First-principles data

compound  symmetry  case  experiment  method  remark  volume [Å³ per atom]
ilmenite-type zinc metatitanate  R-3  -  -  optB88-vdW  -  10.6
rutile tin(IV) oxide  -  -  volume = 11.92 Å³/atom (diffraction)  PET-OMat-S (machine-learned potential)  -  12.6
LiMg3Sc4Pt4  P-1  -  -  PET-MAD-S 1.6 (machine-learned potential)  -  18.2
Li2CuVS3Se  Cm  -  -  HSEsol  -  23.8
Ni2NbPO7  Cm  -  -  MACE-MPA-0 (machine-learned potential)  not the ground state  12.3
Ti2W2Co2CuPt  Fmmm  -  -  DFT (r2SCAN)  -  13.6
Hf2PdSi2  Immm  at 1.5 GPa  -  DFT (r2SCAN)  -  16.3
Hf2Zr2TiCrN6  C2  -  -  DFT (PBEsol)  not the ground state  10.8
Li5TlO4  P2/m  -  Li5TlO4 (P42/nmc): volume = 10.34 Å³/atom (diffraction)  WC  -  9.9
YScPdCu  F-43m  -  -  MS1  -  19.4
Rb2ZnGeSe4  I-42m  -1% biaxial strain in the (100) plane  -  PET-MAD-S 1.6 (machine-learned potential)  -  28.0
Ag2HgGeS3Te  Cm  -  -  r2SCAN-L  -  25.2
SnIn4Te7  P-3m1  -  -  DFT-LDA  -  28.9
Ca2SiTe4  I-42m  -  -  SevenNet-0 (machine-learned potential)  -  41.7
LuMgNO  P4/mmm  +3% biaxial strain in the (110) plane  -  DFT (PBEsol)  -  12.3
K2MgGeSe4  I-42m  -  -  DFT-LDA  -  25.0
WSSe  P-3m1  -2.4% biaxial strain in the (0001) plane  -  r2SCAN+rVV10  -  18.6
MoWS6  P4/n  -  -  DFT (r2SCAN)  doubtful: it relaxed to a cell whose proportions differ from the given one's by over 8%  25.1
AgIr2Sn2  P-3m1  -  -  hybrid DFT (HSE06)  -  18.9
WMo2  P4/mmm  -  -  DFT (PBEsol)  -  15.4
tungsten diboride (WB2)  Pmmn  -  WB2 (P6/mmm): volume = 8.03 Å³/atom (diffraction)  PET-OMAD-S (machine-learned potential)  -  9.4
Ta3NbCo4Ge4  P-43m  +1% uniaxial strain along [110]  -  MACE-MPA-0+D3(BJ) (machine-learned potential)  -  15.3
HfTi5Mo2Ga4  C2/m  +0.8% biaxial strain in the (001) plane  -  hybrid DFT (HSE06)  -  16.2
TiAu3  P4/mmm  -  -  DFT (r2SCAN)  -  17.2